{"compound": "HfNiSi2", "space_group": "Pmn21", "method": "r2SCAN+rVV10", "cell volume per atom [Å^3/atom]": 14}
{"compound": "K3SbTe3", "space_group": "R3m", "method": "MACE-MPA-0 (machine-learned potential)", "cell volume per atom [Å^3/atom]": 41, "measured": "K3SbTe3 (P213): volume 40.09 Å³/atom (diffraction)"}
{"compound": "B1 ZrN", "method": "DFT-PBEsol", "cell volume per atom [Å^3/atom]": 12, "measured": "volume 11.99 Å³/atom (diffraction)"}
{"compound": "LaYO4", "space_group": "P1", "system": "+4.5% biaxial strain in the (010) plane", "method": "DFT-HSE06", "cell volume per atom [Å^3/atom]": 15}
{"compound": "Nb5Zn", "space_group": "Cmmm", "method": "MACE-MPA-0 (machine-learned potential)", "cell volume per atom [Å^3/atom]": 17}
{"compound": "TiV2", "space_group": "I4/mmm", "method": "AM05", "cell volume per atom [Å^3/atom]": 14}
{"compound": "TaZn7", "space_group": "Fm-3m", "method": "DFT-PBEsol", "cell volume per atom [Å^3/atom]": 15}
{"compound": "MnCoNi4", "space_group": "Pmm2", "system": "at 10 GPa", "method": "DFT-r2SCAN", "cell volume per atom [Å^3/atom]": 11}
{"compound": "Ag2GeSiS4", "space_group": "Fmm2", "method": "SCAN", "cell volume per atom [Å^3/atom]": 21}
{"compound": "SrCuInS3", "space_group": "Cmcm", "method": "DFT-r2SCAN", "cell volume per atom [Å^3/atom]": 21}
{"compound": "Cd4ZnSTe4", "space_group": "R3m", "system": "(11-20) plane strained biaxially by -1.5%", "method": "DFT-r2SCAN", "cell volume per atom [Å^3/atom]": 31}
{"compound": "NaRuPb2O6", "space_group": "R3", "method": "DFT-r2SCAN", "cell volume per atom [Å^3/atom]": 13}
{"compound": "HfTi5Mo2Ga4", "space_group": "C2/m", "method": "PET-OMAD-S (machine-learned potential)", "cell volume per atom [Å^3/atom]": 16}
{"compound": "CuCoZnGa", "space_group": "F-43m", "method": "DFT-r2SCAN", "cell volume per atom [Å^3/atom]": 12}
{"compound": "ScGaN2", "space_group": "P3m1", "method": "DFT-r2SCAN", "cell volume per atom [Å^3/atom]": 13}
{"compound": "Mg2Sb2S4BrCl", "space_group": "Cm", "method": "DFT-r2SCAN", "cell volume per atom [Å^3/atom]": 23}